Compound  Symmetry  Method  Result  experiment
rhombohedral BaTiO$_{3}$  -  DFT (PBEsol)  atomic volume 12.7 Å^3/atom  volume = 12.84 Å³/atom (diffraction)
Ti6ZnGa  Pm-3  HSEsol  isotropic Poisson ratio (VRH) 0.241; aggregate compressional wave velocity V$_{P}$ 6.524 km s⁻¹; polycrystalline shear wave velocity 3.812 km s⁻¹; Debye temperature from elastic constants 503.8 K  -